formula	symmetry	system	theory	result	expt.
Nb3SeBr5	P-1	no spin	r²SCAN+D4	formation enthalpy -0.99 eV atom⁻¹	-
Ba5Bi2O9(O2)	Amm2	-	DFT (r2SCAN)	formation enthalpy -2.09 eV atom⁻¹	-
Ag3AsS3	R3c	-	DFT (r2SCAN)	formation enthalpy -0.17 eV atom⁻¹	formation enthalpy = -111 kJ/mol (by high-temperature calorimetry)
CuSn2P2	R-3m	-	rev-vdW-DF2	formation enthalpy 0.06 eV atom⁻¹	-
Tl2SiO3	C2/m	-	r²SCAN+rVV10	formation enthalpy -1.83 eV atom⁻¹	Tl2SiO3 (phase not stated): formation enthalpy = -265 kcal/mol (298 K)
hexagonal Laves phase Fe2Hf	-	-	DFT (r2SCAN)	formation enthalpy -0.24 eV atom⁻¹	-
zinc-blende LiI	-	-	DFT (PBE)	average volume per atom 33.4 A^3/atom	LiI (Fm-3m): volume = 27.00 Å³/atom (diffraction)
KClO4	Cmcm	-	DFT (PBE)	formation enthalpy -0.63 eV atom⁻¹	KClO4 (Pnma): formation enthalpy = -432.8 kJ/mol (298.15 K)
NaAl(SO4)2	C2/m	-	hybrid DFT (HSE06)	theoretical E_g (direct) 7.93 eV; ρ_calc 2.79 g/cm³; formation energy ΔE_cp relative to the most competing phases -3 meV per atom	density = 2.85 g/cm³ (monoclinic)
CaEuAs	I4/mmm	-	DFT (r2SCAN)	net magnetization 0.00 μB/atom	-
lanarkite-type Pb2O5Se	-	-	hybrid DFT (HSE06)	theoretical E_g 3.57 eV	-
FeCr2O4 (iron chromium oxide)	I4_1/amd	-	r²SCAN+U	ρ_calc 5.02 g/cm³; formation energy ΔE_cp relative to the most competing phases -50 meV per atom	FeCr2O4 (Fd-3m): density = 5000 kg/m³, or 5 g/cm³
CeHgV2O8 (cerium mercury vanadium oxide)	I-4m2	-	DFT (r2SCAN)	ρ_calc 5.75 g/cm³; formation energy ΔE_cp relative to the most competing phases 1 meV per atom; E_coh per atom 5.51 eV atom⁻¹	-
ZrNiBe intermetallic	Pnma	-	DFT (r2SCAN)	average volume per atom 13.5 A^3/atom	-
MgMn2Cl6 (magnesium manganese chloride)	Pnnm	-	r²SCAN+U+rVV10	maximum altermagnetic spin splitting 0.34 eV; mean altermagnetic spin-splitting energy ⟨ΔE⟩ 0.067 eV; E(lowest non-altermagnetic order) − E(lowest altermagnetic order) 0.7 meV per magnetic atom	-
ThIrZn	P-62m	-	DFT (r2SCAN)	average volume per atom 20.4 A^3/atom	-
Ni10Cu3Al7 intermetallic	R-3m	-	DFT (PBE)	average volume per atom 11.8 A^3/atom	-
Na2Ni2SnO6 (sodium nickel tin oxide)	C2	-	DFT (r2SCAN)	formation enthalpy -1.51 eV atom⁻¹	-
Ba7O4I6	P-1	-	r²SCAN+rVV10	formation enthalpy -2.46 eV atom⁻¹	-
LaBe2H7	P21/m	-	DFT (r2SCAN)	average volume per atom 8.7 A^3/atom	-
PaO2Cl	Cmcm	-	r²SCAN+rVV10	average volume per atom 15.4 A^3/atom	-
Mo3B (molybdenum boride)	Cmcm	-	DFT (r2SCAN)	average volume per atom 13.1 A^3/atom	-
Gd3ZnGa2Al3 intermetallic	P-62m	-	DFT (r2SCAN)	average volume per atom 21.0 A^3/atom	-
Li11Pt5 intermetallic	Pm-3m	-	DFT (r2SCAN)	net magnetization 0.00 μB/atom	-